First-principles data

Calculations on KBaB5O9 (P21/c) with vdW-DF2 yield an energy of formation of -2.77 eV/atom. Calculations on Bi12GeO20 (I23) with AM05 yield an elastic constant C33 of 112 GPa, an elastic constant C44 of 24.2 GPa and an elastic constant C66 of 24.2 GPa. Experiment gives it a C44 of 25.5 GPa (single crystal, constant electric field). Calculations on alpha-hexaboron monoxide with HSE06 yield a volume of 7.3 Å³/atom. Experiment gives it a volume of 7.34 Å³/atom (diffraction). With revPBE+D3, we obtain for Rh2S3 (Pbcn) an energy of formation of -0.61 eV/atom. Experiment gives Rh2S3 (Pbcn) a formation enthalpy of -260 kJ/mol, or -0.54 eV/atom (298 K, thermochemical tables). With G0W0 from r²SCAN, we obtain for cubic aluminum monophosphide (geometry optimized with r2SCAN) a calculated band gap of 2.72 eV. Experiment gives it a band gap of 2.45 eV (300 K, indirect). Calculations on EuGa$_2$Se$_4$ (Fddd, No. 70) with r²SCAN+rVV10 yield an energy of formation of -1.21 eV/atom. Calculations on CdCl2-type NiCl2 (R-3m) (on the r2SCAN structure) with HSE06 (remark: on the structure from r²SCAN) yield an electronic permittivity of 3.42. Calculations on β-sodium tetrahydridoborate (P4$_2$/nmc, No. 137) with revPBE+D3 yield a volume of 8.6 Å³/atom. Calculations on rutile manganous fluoride (P4$_2$/mnm, No. 136) with PBE+D3 (remark: D3 may have made this false) yield a lattice constant a of 4.890 Å and a lattice constant c of 3.312 Å. In experiments on MnF2 (P42/mnm), a = 4.87, c = 3.3 Å (rutile). Calculations on LiN3 (C2/m) with vdW-DF3-opt2 yield a lattice constant a of 5.502 Å, a lattice constant b of 3.274 Å, a lattice constant c of 4.834 Å and a cell angle β of 104.31 degrees. In the lab, it shows a = 5.627, b = 3.319, c = 4.979 Å (on the paper's own axes). Calculations on antifluorite Mg2Sn (Fm-3m) with r²SCAN+D3 yield an electronic permittivity of 14.9. As measured, it has an electronic permittivity of 16.4 (near-infrared refractive index). Calculations on alpha-calcium metal with PBE+D3 yield a longitudinal speed of sound of 4.13 km/s, a transverse speed of sound of 2.18 km/s and a Debye temperature of 206 K. Experiment gives it a longitudinal speed of sound of 4.39 km/s, a transverse speed of sound of 2210 m/s, or 2.21 km/s (fcc (A1), 348 K) and a Debye temperature of 230 K (fcc, low-temperature value). Calculations on rock-salt magnesium monoxide with BLYP yield a static permittivity of 12.0. As measured, it has a static permittivity of 9.83 (300 K, capacitance at 1 kHz). With HSE06, we obtain for RbFeMo2O8 (P-3m1) a lattice constant a of 5.695 Å and a lattice constant c of 7.702 Å. Measurements on it find a = 5.69, c = 7.48 Å. With PBEsol, we obtain for hafnium tin carbide MAX phase (P6$_3$/mmc, No. 194) a lattice constant a of 3.297 Å and a lattice constant c of 14.403 Å. When it is measured, a = 3.32, c = 14.388 Å. Calculations on cubic Laves phase ScIr$_2$ with LAK yield a volume of 16.9 Å³/atom. In the lab, ScIr2 (Fd-3m) shows a volume of 16.53 Å³/atom (diffraction). With HSE06+D3, we obtain for molybdenum boron carbide (Cmcm, No. 63) a bulk modulus of 379 GPa. Calculations on AuBe5-type ZrNi5 (F-43m) with vdW-DF3-opt2 yield a lattice constant a of 6.653 Å. Experimentally, it has a = 6.72 Å. Calculations on fcc metallic silver with PBEsol, at 300 K with vibrations, on the crystal relaxed again in that yield a volume of 16.9 Å³/atom. As measured, it has a volume of 17.06 Å³/atom (diffraction). With r2SCAN, we obtain for B2 HfRu (Pm$\bar{3}$m, No. 221) an energy of formation of -0.89 eV/atom. Experiment gives it a formation enthalpy of -183.6 kJ/mol (calorimetry). With HSE06, we obtain for BaCoF$_4$ (Cmc2$_1$, No. 36) a spin moment of Co of 2.63 μB. As measured, it has an ordered moment of 3.4 μB (for Co, 4.7 K). With QSGW, we obtain for scheelite-type CaMoO4 (I41/a) (on the r2SCAN structure) a calculated least direct gap of 6.82 eV. Experiment gives CaMoO4 (I41/a) a band gap of 4.5 eV (tetragonal scheelite, single crystal, optical absorption). With LAK, we obtain for siderite (iron(II) carbonate) (R$\bar{3}$c, No. 167) an energy of formation of -1.52 eV/atom. In the lab, it shows a formation enthalpy of -740.6 kJ/mol (298 K). With r2SCAN, we obtain for copper iron diselenide (P$\bar{4}$2m, No. 111) an energy of formation of -0.39 eV/atom.